DFT results

| compound | space group | case | theory | remark | CBM depth below vacuum [eV] | experiment |
|---|---|---|---|---|---|---|
| vacancy-ordered double perovskite Rb2TiCl6 | Fm-3m | (111) surface, 22.8 Å film | PBEsol | - | 4.47 | - |
| MgCd2SeTe2 (11-20) surface | #156 | t_film = 4.5 Å | PBE | - | 3.43 | - |
| ytterbium monotelluride | - | slab cut parallel to the (001) plane, thickness: approx. 12 Å | HSEsol | - | 3.29 | - |
| CdCl2 | R-3m | sheet, 2 layers | PBE+D3(BJ) | - | 4.22 | - |
| titanium orthosilicate (010) surface | #65 | t_film = 6.4 Å | PBE | - | 6.23 | - |
| yttrium orthoaluminate | - | slab cut parallel to the (11-20) plane, thickness ≈ 11 Å, indices referred to the ordered cell, S substituted for the outermost O | LDA | - | 4.35 | - |
| CdSb-type zinc monoarsenide (010) surface | - | t_film = 11.0 Å | PBE | - | 3.96 | - |
| lanthanum borate | - | slab cut parallel to the (010) plane, thickness: approx. 8 Å | WC | - | 2.36 | - |
| Ga3Al2P5 (11-20) surface | #160 | t_film = 3.9 Å | PBE | - | 3.73 | - |
| zinc-blende gallium antimonide (110) surface | #216 | t_film = 13.2 Å | PBE | - | 4.08 | electron affinity 4.06 eV (single crystal, (110) face, photoelectric threshold minus gap) |
| MgCdF4 | Cmmm | (100) surface, 13.9 Å film | PBEsol | - | 5.20 | - |
| SiGeC2 (100) surface | #115 | 7.9 Å thick hydrogen-passivated film | r2SCAN | - | 2.43 | - |
| Ga6TeSe2S3 | - | 2D sheet | LDA | doubtful | 4.09 | - |
| theta-aluminium oxide (110) surface | - | t_film = 8.5 Å | LDA | - | 3.44 | Al2O3 (phase not stated): electron affinity 1.35 eV |
| 3C-SiC | F-43m | (110) surface, 7.7 Å film, hydrogen-capped | r2SCAN+D3(BJ) | - | 2.87 | - |
| sphalerite-type cadmium selenide (110) surface | - | t_film = 8.8 Å | HSE06@PBE | - | 4.16 | CdSe (hexagonal, P63mc): electron affinity 4.95 eV |
| 2H-molybdenum ditelluride | - | 2D sheet, 1 layer thick | rev-vdW-DF2 | - | 3.97 | MoTe2 (P63/mmc): electron affinity 4.14 eV (film, 5.6 nm, UPS valence edge combined with the Tauc gap) |
| Tl2O | R-3m | sheet, 4 layers | HSE03 | - | 3.88 | - |
| stishovite (silicon dioxide) | #136 | (100)-oriented surface, t_film = 10.5 Å | r2SCAN | - | 3.47 | SiO2 (phase not stated): electron affinity 0.9 eV |
| zirconium titanate (100) surface | #51 | t_film = 3.9 Å | r2SCAN+rVV10 | - | 4.09 | - |
| B2NP | R3m | (11-20) surface, 8.7 Å film | LAK | - | 4.31 | - |
| Al2AsP (11-20) surface | #156 | t_film = 3.9 Å | HSE06@PBE | - | 3.42 | - |
| beta-GaS | P63/mmc | sheet, 2 layers | optB88-vdW | - | 3.89 | - |
| wurtzite gallium(III) nitride (10-10) surface | #186 | t_film = 11.2 Å | PBE0@PBE | - | 3.55 | electron affinity 4.06 eV ((10-10) face, scanning tunnelling spectroscopy in vacuum) |